DFT results

When BiMgF6 in R-3 is calculated with r2SCAN meta-GGA, the E_form is -2.8 eV atom⁻¹.
We ran r2SCAN+U on LiZnGaF₆ in P-31c, no. 163 and found that its E_form is -2.9 eV atom⁻¹.
When HfTe2Se3 in Cmcm is calculated with r2SCAN meta-GGA, the E_form is -0.7 eV atom⁻¹.
We ran r2SCAN meta-GGA on Cu3Mo2Cl9 in Cm and found that its E_form is -0.9 eV atom⁻¹.
When FeAl₆ in Cmcm, no. 63 is calculated with r2SCAN meta-GGA, the E_form is -0.1 eV atom⁻¹.
We ran DFT (PBE) on alpha-quartz GeO₂ in P3₁21, no. 152 and found that its E_form is -1.6 eV atom⁻¹. Experiment gives it a formation enthalpy of -558.35 kJ/mol (hexagonal, 298 K).
We ran r2SCAN+rVV10 on brownmillerite Sr₂Fe₂O₅ in Ima2, no. 46 and found that its E_form is -2.4 eV atom⁻¹. Experimentally, it has a formation enthalpy of -509.6 kcal/mol (298 K).
We ran DFT (PBE) on EuGe in P2₁/c, no. 14 and found that its E_form is -0.7 eV atom⁻¹.
When BiRuTcO6 in P312 is calculated with r2SCAN meta-GGA, the E_form is -1.4 eV atom⁻¹.
We ran r2SCAN meta-GGA on KMnS2 in C2/c and found that its E_form is -1.1 eV atom⁻¹.
We ran r2SCAN meta-GGA on LuB₆ in Pm-3m, no. 221 and found that its E_form is -0.3 eV atom⁻¹.
When P₂Se₂S in Cm, no. 8 is calculated with vdW-DF3-opt2, the E_form is 0.0 eV atom⁻¹.
We ran DFT (PBE) on NaCl-type NdN and found that its E_form is -1.3 eV atom⁻¹. In experiments on it, the formation enthalpy is -327 kJ/mol, or -1.69 eV/atom (rock salt).
We ran r2SCANh on Mg₅CdS₆ in P-3m1, no. 164 and found that its E_form is -1.5 eV atom⁻¹.
When Ge3B4O8Te4 in I-4 is calculated with DFT (PBE), the E_form is -1.5 eV atom⁻¹.
We ran r2SCAN+rVV10 on rock-salt KBr in Fm-3m and found that its E_form is -2.0 eV atom⁻¹. Experiment gives KBr (Fm-3m) a formation enthalpy of -392.17 kJ/mol (298 K).
When LiNiB in P6₂22, no. 180 is calculated with r2SCAN meta-GGA, the E_form is -0.3 eV atom⁻¹.
We ran r2SCAN meta-GGA on W₂CoNiSi₂ in C2/m, no. 12 and found that its E_form is -0.4 eV atom⁻¹.
When Ca₂Hf₅O₁₂ in P1, no. 1 is calculated with DFT (PBE), the E_form is -3.3 eV atom⁻¹.
When HfP₂ in Pnma, no. 62 is calculated with r2SCAN+rVV10, the E_form is -1.0 eV atom⁻¹.
When Th₂ZnH₄ in I4/mcm, no. 140 is calculated with r2SCAN+D4, the E_form is -0.5 eV atom⁻¹.
When tetragonal YOCl in P4/nmm is calculated with rev-vdW-DF2, the E_form is -3.3 eV atom⁻¹. When it is measured, the formation enthalpy is -1020 kJ/mol (powder, 298 K, oxide melt drop solution calorimetry).
When BaCrO₃ in P6₃/mmc, no. 194 is calculated with r2SCAN+U, the E_form is -2.6 eV atom⁻¹.
We ran r2SCAN meta-GGA on Li₂MgPd₂Ge in P3m1, no. 156 and found that its E_form is -0.5 eV atom⁻¹.